HSE06 run on KAuSe2 (P4/mbm, no. 127), -2% biaxial strain in the (100) plane finished: calculated smallest direct gap = 2.036 eV, energy relative to the unstrained cell = 4.581 meV/atom, mean in-plane stress, positive in tension = -1.307 GPa
r2SCAN run on NaNbO2 (R3m) finished: mean lattice thermal conductivity at 300 K = 26.33 W/(m K), lattice thermal conductivity across the c axis at 300 K = 35.62 W/(m K), lattice thermal conductivity along the c axis at 300 K = 7.755 W/(m K), mean lattice thermal conductivity at 300 K with a single isotope of each element = 26.34 W/(m K)
HISS+SOC run on RbCa2O6At (R-3, no. 148) (remark: doubtful) finished: hole mass (harmonic mean over directions) = 2.528 m_e
LDA+SOC run on Ta2NbWAg2 (Cmmm, no. 65) finished: density of states within about 0.2 eV of the Fermi level = 0.609 states/eV per atom
PET-MAD-S 1.6 (machine-learned potential) run on Fr2RbH3 (I4/mmm, no. 139) finished: volume = 31.7 Å³ per atom
LDA run on In4NAs3 (P3m1), at 1.5 GPa finished: volume = 23.8 Å³ per atom
PBEsol run on ordered Si1.75Ge1.25P4 (P1, no. 1) finished: volume = 20.5 Å³ per atom
HSE06 run on TaMoW2 (Fm-3m) finished: mean Fermi velocity = 9.478 10⁵ m/s, shear modulus (Hill average) = 123.7 GPa, Young's modulus (Hill average) = 324.3 GPa, elastic constant C11 = 499.7 GPa, elastic constant C12 = 179.3 GPa, elastic constant C44 = 104.0 GPa
r2SCAN run on zinc-blende AlAs, -2% biaxial strain in the (111) plane finished: volume = 22.2 Å³ per atom [measured: unstrained AlAs (F-43m): volume = 22.67 Å³/atom (diffraction)]
PBEsol run on Fe3Se (Cmcm, no. 63) finished: longitudinal speed of sound in a polycrystal = 5.138 km/s, transverse speed of sound in a polycrystal = 2.595 km/s, elastic Debye temperature = 376.9 K
PBEsol+SOC run on La2AgMg (Amm2) (remark: doubtful) finished: density of states within about 0.2 eV of the Fermi level = 0.938 states/eV per atom
HSE06 run on Mg3La (Pm-3m, no. 221) (remark: without LO-TO splitting) finished: highest zone-center phonon frequency = 194 cm⁻¹
HSE06 run on Cu5Ag (F-43m, no. 216) finished: formation energy = 0.11 eV per atom
r2SCAN run on BeCd2ZnS4 (R3m, no. 160), +1.2% uniaxial strain along [11-20] finished: energy relative to the unstrained cell = 0.561 meV/atom, uniaxial stress, positive in tension = 0.707 GPa
LDA run on Zr2MoRu (Fm-3m, no. 225) finished: formation energy = -0.28 eV per atom
SCAN run on ordered Zr0.2Ti0.8C (I4/m, no. 87) finished: density of states within about 0.2 eV of the Fermi level = 0.130 states/eV per atom
WC run on ordered NaMg0.5Zn0.5BN2 (C222, no. 21) finished: formation energy = -0.62 eV per atom
r2SCAN run on TiNbZn6 (P4/mmm, no. 123) finished: density of states within about 0.2 eV of the Fermi level = 0.529 states/eV per atom
HSEsol run on Hf4N2AsTe (P-6m2), on the lattice of Hf4C2AsTe finished: density of states within about 0.2 eV of the Fermi level = 0.346 states/eV per atom
r2SCAN run on LaCd5 (P6/mmm) finished: volume = 24.2 Å³ per atom
PET-OMat-S (machine-learned potential) run on ordered In0.6Al0.4P0.8Sb0.2 (Imm2, no. 44), on the lattice of In3Al2As4Sb finished: lowest optical phonon at the zone centre (negative if imaginary) = 45.93 cm⁻¹
r2SCAN run on AuPd2In (I4/mmm, no. 139) (remark: doubtful) finished: mean Fermi velocity = 10.29 10⁵ m/s
WC run on VRuNiAu (Pmmm, no. 47) (remark: doubtful: it includes the strain energy of another functional's geometry) finished: formation energy = -0.03 eV per atom
PBEsol run on rutile TaO2 finished: lowest optical phonon at the zone centre (negative if imaginary) = 102.5 cm⁻¹